SevenNet-l3i5 (machine-learned potential) predicts that InAlSe3 (space group P63/mmc) (remark: without LO-TO splitting) has a maximum zone-center phonon frequency (no LO-TO splitting) of 327 1/cm.

MACE-MPA-0 (machine-learned potential) gives RhCuAl$_{2}$ (space group No. 99) (remark: without LO-TO splitting) a maximum zone-center phonon frequency (no LO-TO splitting) of 270 1/cm.

MACE-MPA-0 (machine-learned potential) predicts that WMo$_{2}$N$_{3}$ (space group No. 164) (remark: without LO-TO splitting) has a maximum zone-center phonon frequency (no LO-TO splitting) of 643 1/cm.

MACE-MPA-0 (machine-learned potential) gives AgAlZr$_{2}$O$_{6}$ (space group No. 123) (remark: without LO-TO splitting) a maximum zone-center phonon frequency (no LO-TO splitting) of 779 1/cm.

vdW-DF-C09 predicts that 1T-PtSe2 (space group P-3m1) (-1.2% biaxial strain in the (0001) plane) (remark: without LO-TO splitting) has a maximum zone-center phonon frequency (no LO-TO splitting) of 223 1/cm.

r2SCAN+rVV10 predicts that PtS$_{2}$ (space group No. 164) (remark: doubtful: it relaxed to a cell whose proportions differ from the given one's by over 8%; without LO-TO splitting) has a maximum zone-center phonon frequency (no LO-TO splitting) of 344 1/cm. When PtS2 (P-3m1) is measured, the highest zone-centre phonon is 343 cm⁻¹ (film, Raman).

Tersoff (force field) gives ordered Ge$_{0.25}$Si$_{0.75}$ (space group No. 156) ((0001)-plane biaxial strain: +3%, cell clamped out of plane) (remark: without LO-TO splitting) a maximum zone-center phonon frequency (no LO-TO splitting) of 483 1/cm. Experimentally, Ge0.25Si0.75 (diamond-type random alloy, Fd-3m) has a highest zone-centre phonon of 502 cm⁻¹ (film, 300 K, Raman scattering).

PET-MAD-S 1.6 (machine-learned potential) gives Au$_{2}$PdIn (space group No. 123) (remark: without LO-TO splitting) a maximum zone-center phonon frequency (no LO-TO splitting) of 155 1/cm.

GGA-PBEsol predicts that 2H-GaP (ε_[1-100] = +1.5%, uniaxial) (remark: without LO-TO splitting) has a maximum zone-center phonon frequency (no LO-TO splitting) of 365 1/cm. Measurements on unstrained GaP (zinc blende, F-43m) find a highest zone-centre phonon of 367 cm⁻¹ (Raman spectroscopy).

PET-OMAD-S (machine-learned potential) gives WTiO$_{4}$ (space group No. 30) (remark: without LO-TO splitting) a maximum zone-center phonon frequency (no LO-TO splitting) of 707 1/cm.

SevenNet-l3i5 (machine-learned potential) gives Li4YSbO6 (space group C2) (remark: without LO-TO splitting) a maximum zone-center phonon frequency (no LO-TO splitting) of 671 1/cm.

DFT-LDA gives InGaAsSb (space group Pmm2) (remark: without LO-TO splitting) a maximum zone-center phonon frequency (no LO-TO splitting) of 231 1/cm.

GFN1-xTB (tight binding) predicts that Al$_{3}$Ga$_{4}$As$_{7}$ (space group No. 160) (remark: without LO-TO splitting) has a maximum zone-center phonon frequency (no LO-TO splitting) of 349 1/cm.

GGA-PBEsol predicts that 8H-SiC (space group No. 186) (remark: without LO-TO splitting) has a maximum zone-center phonon frequency (no LO-TO splitting) of 943 1/cm. Experiment gives SiC (3C (zinc blende), F-43m) a highest zone-centre phonon of 797.5 cm⁻¹ (292 K, FTIR reflectance).

CHGNet 0.3.0 (machine-learned potential) predicts that CaCdNi$_{4}$O$_{8}$ (space group No. 216) (remark: without LO-TO splitting) has a maximum zone-center phonon frequency (no LO-TO splitting) of 583 1/cm.

r2SCAN meta-GGA gives Sr$_{2}$PdO$_{3}$ (space group No. 71) (remark: without LO-TO splitting) a maximum zone-center phonon frequency (no LO-TO splitting) of 628 1/cm.

GGA-PBEsol gives ThIr$_{2}$Si$_{2}$ (space group No. 129) ((001)-plane biaxial strain: +3%, cell clamped out of plane) (remark: without LO-TO splitting) a maximum zone-center phonon frequency (no LO-TO splitting) of 405 1/cm.

GGA-PBEsol gives Mg2CdZnO4 (space group P4/mmm) (+2% biaxial strain in the (110) plane) (remark: without LO-TO splitting) a maximum zone-center phonon frequency (no LO-TO splitting) of 547 1/cm.

DFT-LDA gives trigonal Te ((11-20)-plane biaxial strain: +1.5%, cell clamped out of plane) (remark: without LO-TO splitting) a maximum zone-center phonon frequency (no LO-TO splitting) of 123 1/cm. Experimentally, unstrained Te (crystalline tellurium, P3121) has a highest zone-centre phonon of 142 cm⁻¹ (Raman scattering).

GGA-PBEsol gives NaZnP (space group No. 129) (remark: without LO-TO splitting) a maximum zone-center phonon frequency (no LO-TO splitting) of 296 1/cm.

PBEsol+U predicts that TiSiO$_{4}$ (space group No. 65) (remark: without LO-TO splitting) has a maximum zone-center phonon frequency (no LO-TO splitting) of 850 1/cm.

PBE+D3(BJ) gives ZrTe2 (space group P-3m1) (+2.25% biaxial strain in the (0001) plane) (remark: without LO-TO splitting) a maximum zone-center phonon frequency (no LO-TO splitting) of 216 1/cm.

SevenNet-0 (machine-learned potential) gives TiTaAl$_{2}$ (space group No. 47) (1.5 GPa) (remark: without LO-TO splitting) a maximum zone-center phonon frequency (no LO-TO splitting) of 305 1/cm.

MACE-MPA-0 (machine-learned potential) gives Hg$_{3}$Cd$_{3}$STe$_{5}$ (space group No. 47) (remark: without LO-TO splitting) a maximum zone-center phonon frequency (no LO-TO splitting) of 150 1/cm.